DFT results

KSiBO4 in Cm / hybrid DFT (HSE06) / computed minimum vertical gap between the valence and conduction bands: 6.97 eV / density: 2.84 g cm⁻³ / E_compound − E_competing phases: 14 meV per atom
Li₃ZnInSi₂ in I2₁2₁2₁ / r2SCAN+rVV10 / average volume per atom: 16.4 Å^3/atom
BVO in Cmcm / DFT-PBE / average volume per atom: 16.7 Å^3/atom [measured: BiVO4 (Pbcn): volume = 13.51 Å³/atom (diffraction)]
SrCaSb4 in Pm / DFT (r2SCAN) / density: 5.48 g cm⁻³ / atomisation energy per atom: 3.10 eV atom⁻¹ / electronic density of states at the Fermi level N(E_F): 0.038 per eV per atom
Pb₃GeO₅ in P2₁ / DFT-PBE / density: 7.76 g cm⁻³ / atomisation energy per atom: 4.45 eV atom⁻¹
SrGd2Al2O7 in I4/mmm / DFT (r2SCAN) / formation energy from the elements: -3.51 eV atom⁻¹
Ba₂EuI₆ in R-3 / DFT-PBE / net magnetization: 0.78 μ_B/atom
thallium tetracyanoborate in I4₁/a / DFT (r2SCAN) / density: 2.98 g cm⁻³ / E_compound − E_competing phases: 487 meV per atom / atomisation energy per atom: 5.58 eV atom⁻¹ [measured: density = 2.895 g/cm³ (tetragonal, calculated from X-ray cell)]
Co₃Fe₄AlO₁₂ in R3c / r2SCAN+U / net magnetization: 0.00 μ_B/atom
K2NiF4-type barium orthostannate / HSEsol / average volume per atom: 15.9 Å^3/atom [measured: volume = 16.17 Å³/atom (diffraction)]
Ti₃O₃N₂ in Cmcm / r2SCANh / computed band-gap energy: 2.59 eV
MoOs₂B(20-21) in P-6m2 / DFT (r2SCAN) / surface formation energy: 3.19 J/m2
Hf₅GaTe₂ in I4/mcm / r2SCAN+rVV10 / density: 12.49 g cm⁻³ / E_compound − E_competing phases: 65 meV per atom / atomisation energy per atom: 5.74 eV atom⁻¹ / electronic density of states at the Fermi level N(E_F): 0.66 per eV per atom
ramsdellite-type titanium dioxide / DFT-PBE / computed minimum vertical gap between the valence and conduction bands: 2.66 eV [measured: TiO2 (anatase, I41/amd): smallest direct gap = 3.98 eV (experiment quoted from earlier work)]
2H-LiNbS₂ in P6₃/mmc / DFT-PBE / average volume per atom: 15.9 Å^3/atom [measured: volume = 15.49 Å³/atom (diffraction)]
Er₂NiBi₂ in R3m / DFT (r2SCAN) / O₂ uptake by weight in the first reaction step: 2.0 %
Sc₅NiSi₄ in Cmcm / DFT-PBE / density: 3.64 g cm⁻³ / E_compound − E_competing phases: 61 meV per atom / atomisation energy per atom: 5.13 eV atom⁻¹ / electronic density of states at the Fermi level N(E_F): 0.86 per eV per atom
NbCo₂Rh₅ in P4/mmm / DFT (r2SCAN) / net magnetization: 0.00 μ_B/atom
CaPd₂H₂ in P-3m1 / DFT (r2SCAN) / average volume per atom: 12.5 Å^3/atom
Sr₄Cr₂W₂O₁₁ in I4/mmm / DFT (r2SCAN) / computed band-gap energy: 0.00 eV
NaGd(CN₂)₂ in R-3m / DFT (r2SCAN) / computed minimum vertical gap between the valence and conduction bands: 3.01 eV
Mg(BF₄)Br in C2/c / hybrid DFT (HSE06) / computed minimum vertical gap between the valence and conduction bands: 6.31 eV
ordered Ga₀.₇₅Al₁.₂₅O₃ in R3 / DFT (r2SCAN) / formation energy from the elements: -2.84 eV atom⁻¹
NaCuMn2O6 in Cm / r2SCAN+rVV10 / average volume per atom: 11.7 Å^3/atom